Computed values

Compound  Symmetry  Case  experiment  Theory  Remark  Result
orthorhombic Ga₂AuTb  Cmcm, orthorhombic  -  -  DFT-r2SCAN  -  formation energy from the elements -0.74 eV/atom
orthorhombic MnNi₂Te₃  Pmmn, orthorhombic  -  -  r2SCAN+rVV10  -  mass density 6.82 g/cc; E_compound − E_competing phases 94 meV/atom; cohesive energy 3.70 eV/atom; N(EF) 0.62 per eV per atom
chalcopyrite MgSiSb₂  -  -  -  DFT-HSE06  -  net spin moment 0.00 μB/atom
Cu2MgSiS4  I-42m  -  Cu2MgSiS4 (Pmn21): band gap = 3.2 eV (powder, UV/Vis/NIR diffuse reflectance)  DFT-HSE06  -  calculated lowest direct bandgap 3.02 eV
Ba2Ga3Ge  Fmmm  -  -  DFT-r2SCAN  -  elastic shear modulus 38 GPa; modulus of elasticity 88 GPa
rhombohedral BaSeF₆  R3̄m, rhombohedral  -  -  r2SCAN+rVV10  -  mass density 4.70 g/cc; E_compound − E_competing phases 40 meV/atom; cohesive energy 4.00 eV/atom
tetragonal W₂Sr₃N₆  I4/mmm, tetragonal  -  -  r2SCAN+rVV10  -  mass density 7.33 g/cc; E_compound − E_competing phases -74 meV/atom; cohesive energy 5.78 eV/atom; N(EF) 0.10 per eV per atom
rhombohedral GaZnPS  R3m, rhombohedral  -  -  evGW0  -  calculated Eg 3.10 eV
hexagonal Zn₆Au₄Ac (112̄0)  P6̄m2, hexagonal  -  -  DFT-r2SCAN  -  γ_surf 1.01 J/m²
tetragonal AgPd₂Pr₂ (211)  P4/mbm, tetragonal  -  -  DFT-r2SCAN  -  γ_surf 0.97 J/m²
tetragonal SnGa₂Mn₅  I4/mmm, tetragonal  -  -  DFT-r2SCAN  the magnetic order is undecided  net spin moment 0.00 μB/atom
tetragonal Ni₄Ti₄Ge₇ (310)  I4/mmm, tetragonal  without spin polarization  -  DFT-r2SCAN  -  work function φ 4.52 eV
orthorhombic Th₅As₄Se (105)  Immm, orthorhombic  -  -  DFT-r2SCAN  -  r2SCAN molecular adsorption energy of NH₃ -1.01 eV
Cu2SnSe2S  Cmc21  -  -  DFT-HSE06  -  mean atomic volume 22.5 Å³ per atom
MgRh3B2  P6/mmm  -  -  DFT-r2SCAN  -  bulk elastic modulus 218 GPa
trigonal CuIr₂La₆ (21̄1̄2)  P3̄1m, trigonal  -  -  DFT-PBEsol  -  work function φ 2.91 eV
AgCu2GeTe4  I-42m  (111) surface  -  r2SCAN+rVV10  -  γ_surf 0.55 J/m²
Zr8O2N3  R-3m  -  -  DFT-r2SCAN  -  formation energy from the elements -1.74 eV/atom
orthorhombic AlRh₆Ti₅  Immm, orthorhombic  -  -  DFT-r2SCAN  -  mass density 8.44 g/cc; E_compound − E_competing phases 14 meV/atom; cohesive energy 5.86 eV/atom; N(EF) 0.67 per eV per atom
MgHg2Cd2Te5  I-4m2  neutral Cd vacancy  -  r2SCAN+rVV10  -  vacancy-induced Δμ_tot 0.00 μ_B
In12(NF6)(PF6)11  P-3m1  -  -  DFT-r2SCAN  -  formation energy from the elements -2.44 eV/atom
Ag18CoN6Se5O18  P3  -  -  DFT-r2SCAN  -  formation energy from the elements -0.08 eV/atom
CaFeSi  P4/nmm  -  -  DFT-r2SCAN  -  net spin moment 0.00 μB/atom
monoclinic ScSe₃ (101̄)  P2₁/m, monoclinic  -  -  r2SCAN+rVV10  -  γ_surf 0.28 J/m²